Computed values

yttrium manganese boride Y3Mn13B2 [C222, No. 21]; PBE; lattice parameter a: 5.075 Å; unit-cell edge length b: 8.964 Å; c lattice constant: 10.86 Å
indium aluminum arsenide InAl2As3 [I-4m2, No. 119]; LDA; lattice parameter a: 4.084 Å; c lattice constant: 17.28 Å; ρ_calc: 4.534 g cm⁻³; mean nearest-neighbor separation: 2.475 Å
ordered MoS0.5Se1.5, two-dimensional (2D) nanosheet, uniaxial Δa/a0 = +1%, with a the shortest lattice vector; RPBE (remark: doubtful); conduction band minimum below the vacuum level: 3.84 eV
PbSnI6 [R3], -0.8% uniaxial strain along [11-20]; r²SCAN+D3(BJ); avg. transverse strain εT: 0.246 %
GaSe [P63/mmc], started as NiAs type; r²SCAN+D3(BJ); volume: 20.3 Å^3/atom [experimental value: GaSe (P-6m2): volume = 24.14 Å³/atom (diffraction)]
Ba3W2O9 [R-3c]; MACE-MPA-0 (machine-learned potential); volume: 15.7 Å^3/atom [experimental value: volume = 14.80 Å³/atom (diffraction)]
nickel oxide NiO [R-3m, No. 166]; PBE+U; C33: 326.8 GPa; C44: 117.1 GPa; Poisson's ratio (Voigt–Reuss–Hill average): 0.271; longitudinal sound velocity vl (polycrystalline): 7.294 km s⁻¹; transverse acoustic velocity vT in polycrystalline form: 4.091 km s⁻¹; Debye temperature from elastic wave velocities: 638.7 K [experimental value: Poisson's ratio = 0.28 (single crystal, 298 K, Voigt-Reuss-Hill average of measured pseudocubic elastic constants), longitudinal speed of sound = 6.58 km/s (trigonal, single crystal, 296 K, Hill average from single-crystal constants, ultrasonic pulse), transverse speed of sound = 3.614 km/s (trigonal, single crystal, 300 K, Hill average from single-crystal constants, ultrasonic pulse), Debye temperature = 579.2 K (trigonal, single crystal, 296 K, from elastic constants, ultrasonic pulse)]
ordered Mg0.5Zn0.5Ga2O4 [F-43m, No. 216]; PBEsol; heat of formation: -2.04 eV/atom
ordered LuGa0.5Al0.5O3 [R3, No. 146]; PBE0@PBE; calculated bandgap energy: 6.47 eV
indium gallium aluminum phosphide InGa4AlP6 [R3, No. 146]; PBEsol (remark: doubtful); ε(0): 12.3
titanium arsenide TiAs [P6_3/mmc, No. 194], P63/mmc before relaxation; PBE; volume: 17.5 Å^3/atom
ordered Ge0.2Si0.8C [I-4m2, No. 119], under biaxial strain of +1.6% in the (001) plane; GFN1-xTB (tight binding); total energy per atom referenced to zero strain: 6.034 meV per atom; mean in-plane stress (negative in compression): 5.196 GPa
magnesium zinc oxide MgZn2O3 [P3m1, No. 156], (0001)-plane biaxial strain: +3%, cell clamped out of plane; vdW-DF-C09; electron effective mass m*: 0.20 m0
iron rhodium germanide Fe3Rh2Ge [Fd-3m, No. 227]; PBE; heat of formation: 0.04 eV/atom
chalcopyrite MgSiAs2; r²SCAN; volume: 23.4 Å^3/atom
layered hexagonal AlN [P63/mmc], -1.5% biaxial strain in the (10-10) plane; PBE; volume: 9.8 Å^3/atom [experimental value: unstrained AlN (P63mc): volume = 10.43 Å³/atom (diffraction)]
AuCuNiSn intermetallic [Pmn2_1, No. 31]; PBE; volume: 15.6 Å^3/atom
MnCoPtNi [Pmmm]; MACE-MPA-0 (machine-learned potential) (remark: without LO-TO splitting); ω_max(Γ): 245 cm^-1
CuCd intermetallic [Fd-3m, No. 227]; PET-OMat-S (machine-learned potential) (remark: without LO-TO splitting); ω_max(Γ): 157 cm^-1
CuFeSe2 [P3m1], -0.75% biaxial strain in the (0001) plane; PBE; density of states within about 0.2 eV of the Fermi energy: 1.032 states/eV per atom; mean Fermi velocity ⟨vF⟩: 2.013 10⁵ m/s; electron spin polarization in an energy window around EF: -34.45 %; largest single-site spin moment (m_max): 3.131 μB; total energy per atom referenced to zero strain: 0.559 meV per atom; mean in-plane stress (negative in compression): -0.549 GPa
Ba2TiTaO6 [P4/mmm]; revTPSS; density of states within about 0.2 eV of the Fermi energy: 0.229 states/eV per atom
Ge4S2SeTe [Pm]; rev-vdW-DF2; heat of formation: -0.25 eV/atom
BN [Fmm2, No. 42]; r²SCAN (remark: doubtful: it includes the strain energy of another functional's geometry); ΔE relative to P63/mmc: -0.27 meV per atom
Mg2AsI [R3m, No. 160]; PET-OMat-S (machine-learned potential); heat of formation: -0.65 eV/atom
TiCuAl2 intermetallic [Imm2, No. 44]; PET-OMat-S (machine-learned potential); bulk modulus: 103 GPa
YNbO4 [P-4m2], at 5 GPa; SevenNet-0 (machine-learned potential); volume: 11.3 Å^3/atom [experimental value: YNbO4 (C2/c) at ambient pressure: volume = 12.36 Å³/atom (diffraction)]
PbSn3S4 [R-3m]; HSE06 (remark: doubtful: the step to a band edge, which was taken from another method's bands, may not hold here); calculated bandgap energy: 0.00 eV
TiCSi2O8 [C2, No. 5]; MACE-MPA-0 (machine-learned potential) (remark: without LO-TO splitting); ω_max(Γ): 1087 cm^-1
Mn [Im-3m, No. 229]; r²SCAN; calculated bandgap energy: 0.00 eV [experimental value: Mn (β, P4132): band gap = 0 eV (metallic, no gap)]
Pb4FeRuTa2O12 [I4/mmm, No. 139]; r²SCAN; net magnetization: 0.30 μB per atom
fluorite TiO2 [Fm-3m, No. 225]; GFN1-xTB (tight binding); volume: 9.1 Å^3/atom [experimental value: TiO2 (P42/mnm): volume = 10.39 Å³/atom (diffraction)]
LiSbSe2 [I4_1/amd, No. 141], under biaxial strain of +0.75% in the (100) plane; PBE; volume: 24.4 Å^3/atom